Computed values

CAM-B3LYP run on rhombohedral silver(I) arsenate (No. 161), ε_[11-20] = -1%, uniaxial finished: calculated smallest direct gap = 4.617 eV [lab value: Ag3AsO4 (P-43n): optical gap 1.55 eV (from a Tauc plot for direct transitions, at an unstated temperature, by diffuse reflectance, on a powder)]
r2SCAN+SOC run on Zr2WGe2 (P4/mbm) finished: density of states within about 0.2 eV of the Fermi level = 0.243 states/eV per atom
LAK run on tetragonal Cd2 Cu1 Ga1 Te4 (No. 121) (remark: doubtful: it includes the strain energy of another functional's geometry) finished: energy of formation = -0.47 eV per atom
r2SCAN run on tetragonal Al4 Co1 Pt1 Ru2 (No. 99) finished: bulk modulus = 209 GPa
HSE06+D3 run on ZrP2O6H2 (P-3m1), +1.6% biaxial strain in the (0001) plane finished: volume = 13.0 Å³ per atom [lab value: unstrained ZrP2O6H2 (P-3m1): volume 12.89 Å³/atom (diffraction)]
r2SCAN run on orthorhombic Al1 Co3 Rh1 Ti3 (No. 20) finished: energy of formation = -0.62 eV per atom
HSE06 run on BeZn5S4Te2 (P3m1) finished: calculated band gap = 1.29 eV
r2SCAN-L run on rhombohedral C2 Y3 (No. 166) finished: density of states within about 0.2 eV of the Fermi level = 0.299 states/eV per atom
LDA run on trigonal Al1 Cs2 I6 Na1 (No. 164) (remark: doubtful: it includes the strain energy of another functional's geometry) finished: energy of formation = -1.46 eV per atom
r2SCAN run on orthorhombic Bi1 Li6 O8 Ta1 (No. 42), ε_[010] = -3%, uniaxial finished: volume = 9.6 Å³ per atom
SevenNet-l3i5 (machine-learned potential) run on tetragonal Ni3 Ru1 Y4 (No. 139), I4/mmm atomic arrangement with 50% mixed pairs finished: energy of formation = -0.39 eV per atom
r2SCAN run on Al7PAs6 (R3m), -1% biaxial strain in the (0001) plane finished: volume = 22.2 Å³ per atom
PET-MAD-S 1.6 (machine-learned potential) run on orthorhombic Hg2 Pb1 Se6 Zn3 (No. 25) finished: volume = 27.4 Å³ per atom
r2SCAN run on Sc2NbSb (P4/mmm) finished: volume = 21.3 Å³ per atom
PBEsol run on cubic Dy1 Hg1 Pb1 (No. 216) finished: density of states within about 0.2 eV of the Fermi level = 3.058 states/eV per atom, mean Fermi velocity = 0.871 10⁵ m/s, spin polarisation near the Fermi level = -85.38 %, largest spin moment on one atom = 4.495 μB
WC run on hexagonal Ge2 Si1 Ti6 (No. 189) finished: calculated band gap = 0.00 eV